HfGeSi2O8 [Pmmm] (at 10 GPa) was studied in PW91, where its calculated smallest direct gap equals 1.961 eV.
Within PBEsol, Ga₂NP [R3m, no. 160] is found to have a volume of 15.5 Å³ per atom.
Within HSE06@PBE, ZnSnO₃ [C2/m, no. 12] (+2% uniaxial strain along [010]) is found to have a calculated band gap of 2.50 eV. Measurements on unstrained ZnSnO3 (R-3) find an optical gap of 3.7 eV (at an unstated temperature, by optical absorption).
Within RPBE, LiBaAs [P6̄m2, no. 187] (-2.4% biaxial strain in the (0001) plane) is found to have a lowest optical phonon at the zone centre (negative if imaginary) of 83.99 cm⁻¹.
Within PBE, Mg₅ZnO₆ [C2/m, no. 12] (+1% biaxial strain in the (001) plane) is found to have a longest distance from Zn to its first shell of neighbours of 2.178 Å and a strain normal to the (001) plane of -0.455 %.
Within PBE, Ba₃Ni₄Ga₄ [I4̄3m, no. 217] is found to have an energy of formation of -0.32 eV per atom.
Within PBE, ordered Mg₀.₂₅Zn₀.₇₅Te [P3m1, no. 156] (on the lattice of CdZn3Te4) is found to have a mean distance to the nearest neighbour of 2.706 Å and a mean distance from the Mg site to its 4 nearest neighbours of 2.788 Å.
NbW₂MoS₈ [P3m1, no. 156] (at 1 GPa) was studied in GFN1-xTB (tight binding), where its calculated band gap equals 0.00 eV.
Within PBE0@PBE, SiGe [C2/m] is found to have a calculated smallest direct gap of 1.615 eV.
BaMg₂Bi₂ [P3̄m1, no. 164] (+2.4% uniaxial strain along [0001], other dimensions held) was studied in PET-OMat-S (machine-learned potential) (remark: without LO-TO splitting), where its top optical phonon equals 210 cm⁻¹.
Within PBE, a two-dimensional crystal of MoSTe (remark: doubtful) is found to have an ionization potential of 5.43 eV.
Within PBEsol, Ti₆InAlC₂ [P4/mmm, no. 123] is found to have a volume of 14.5 Å³ per atom.
Within HSE06, ScTlS2 [P63/mmc] (+2.4% biaxial strain in the (10-10) plane, other dimensions held) is found to have a calculated band gap of 1.45 eV. When unstrained ScTlS2 (P63/mmc) is measured, the band gap is 1.51 eV (optical).
Heusler AuCuZn₂ [Fm3̄m, no. 225] was studied in PET-MAD-S 1.6 (machine-learned potential), where its volume equals 14.1 Å³ per atom. Experiment gives AuCuZn2 (Fm-3m) a volume of 14.26 Å³/atom (diffraction).
FeNi₂ [I4/mmm, no. 139] was studied in r²SCAN, where its volume equals 10.9 Å³ per atom.
Within r²SCAN, HfZr₂TiSi₈ [Amm2, no. 38] is found to have a density of states within about 0.4 eV of the Fermi level of 0.253 states/eV per atom.